Q: What does PET-OMat-S (machine-learned potential) give for CdZn₆S₇ in R3m, #160?
A: The mean atomic volume is 21.0 Å³ per atom.

Task: estimate the WC result for Cs₃Ga₃Sb₂AsH₃ in R3, #146.
Answer: mean atomic volume 26.3 Å³ per atom

Q: What does PBEsol give for BeZn₂Te₃ in Imm2, #44?
A: The mean atomic volume is 25.8 Å³ per atom.

Q: What does r2SCAN give for GdCuO₂ in P6₃/mmc, #194 (-1% biaxial strain in the (0001) plane)?
A: The mean atomic volume is 15.8 Å³ per atom.

Task: estimate the r2SCAN result for Cd5ZnS4Te2 in Cm.
Answer: mean atomic volume 27.4 Å³ per atom

Q: What does LDA give for ZrTiPt in I4mm, #107?
A: The mean atomic volume is 17.0 Å³ per atom.

Task: estimate the LDA result for GaB₂P₃ in P3m1, #156 (-1.6% biaxial strain in the (0001) plane).
Answer: mean atomic volume 13.7 Å³ per atom

Task: estimate the PET-MAD-S 1.6 (machine-learned potential) result for Ga4AlP2BiSb2 in Cm.
Answer: mean atomic volume 25.7 Å³ per atom

Q: What does SevenNet-l3i5 (machine-learned potential) give for YScTi in I4mm?
A: The mean atomic volume is 24.0 Å³ per atom.

Q: What does vdW-DF2 give for SnSi₃O₈ in Cmmm, #65?
A: The mean atomic volume is 9.5 Å³ per atom.

Q: What does HSE06+D3(BJ) give for Ga₄Al₄TeSe₇ in P3m1, #156?
A: The mean atomic volume is 24.3 Å³ per atom.

Task: estimate the MS1 result for In₆N₂AsPSb₂ in Cm, #8.
Answer: mean atomic volume 25.4 Å³ per atom

Q: What does HSE06 give for Zr₂Ga in P6₃/mmc, #194?
A: The mean atomic volume is 19.9 Å³ per atom.
When Zr2Ga (I4/mcm) is measured, the volume is 20.39 Å³/atom (diffraction).

Task: estimate the r2SCAN result for rock-salt MgTe (+1% biaxial strain in the (001) plane).
Answer: mean atomic volume 26.6 Å³ per atom
In the lab, unstrained MgTe (P63mc) shows a volume of 33.00 Å³/atom (diffraction).

Task: estimate the PET-OMat-S (machine-learned potential) result for V₃W₂Al in P4/mmm, #123.
Answer: mean atomic volume 14.7 Å³ per atom

Q: What does mBEEF give for MgSc₂ZrN₄ in I-42m, #121?
A: The mean atomic volume is 14.4 Å³ per atom.